Computed values

Crystal	Symmetry	Case	Functional	Remark	Result	experiment
AlBiO3	P63/mmc	-	PBE+D3(BJ)	-	hole effective mass m_h* harmonically averaged over directions 1.245 m_0	-
PtAs2	Pa-3	-	LDA	-	computed E_g 0.25 eV	band gap 0.5 eV (ceramic, thermal gap, approximate, resistivity vs temperature)
In2AgLiS4	I-4	-	LDA	-	enthalpy of formation -0.77 eV per atom	-
Na2HCl	R-3m	(0001) in-plane biaxial strain of -1.6%	r2SCAN	-	computed smallest direct gap 4.802 eV	-
TaNbAsP	Imm2	+4.5% shear strain between [001] and [010]	PBEsol	doubtful	electronic density of states near the Fermi level (within about 0.2 eV) 0.129 states/eV per atom	-
ordered ScGa0.5Al0.5O3	P-6m2	-	LDA	-	hole effective mass m_h* harmonically averaged over directions 1.105 m_0	-
CuTa	C2/m	(010) in-plane biaxial strain of +2%	MACE-MPA-0 (machine-learned potential)	-	cell volume per atom 15.6 Å³/atom	-
B3 ZnO	-	-	PW91	-	polycrystalline shear modulus in the Voigt-Reuss-Hill approximation 41.27 GPa; VRH Young's modulus 112.2 GPa; C11 159.8 GPa; C12 118.7 GPa; C44 65.56 GPa	ZnO (P63mc): shear modulus 45.6 GPa (polycrystal, 298 K), Young's modulus 123 GPa (298 K, isotropic average from single-crystal elastic constants)
Ga2NP	R3m	on the lattice of Al2NP	SCAN	-	electronic density of states near the Fermi level (within about 0.2 eV) 0.064 states/eV per atom	-
spinel Cr2CuS4	-	input structure in space group I41/amd	MS2	doubtful: it includes the strain energy of another functional's geometry	enthalpy of formation -0.77 eV per atom	-
Mo2S3Se	P3m1	+1% uniaxial strain along [1-100]	GW (G₀W₀@PBE)	doubtful	computed E_g 1.11 eV	Mo2S3Se (alloy, P63/mmc): optical gap 1.79 eV (1 layer, photoluminescence)
Ge2N2O	Cmc21	-0.5% strain applied along the [001] axis	MACE-MPA-0 (machine-learned potential)	-	cell volume per atom 14.1 Å³/atom	unstrained Ge2N2O (Cmc21): volume 13.68 Å³/atom (diffraction)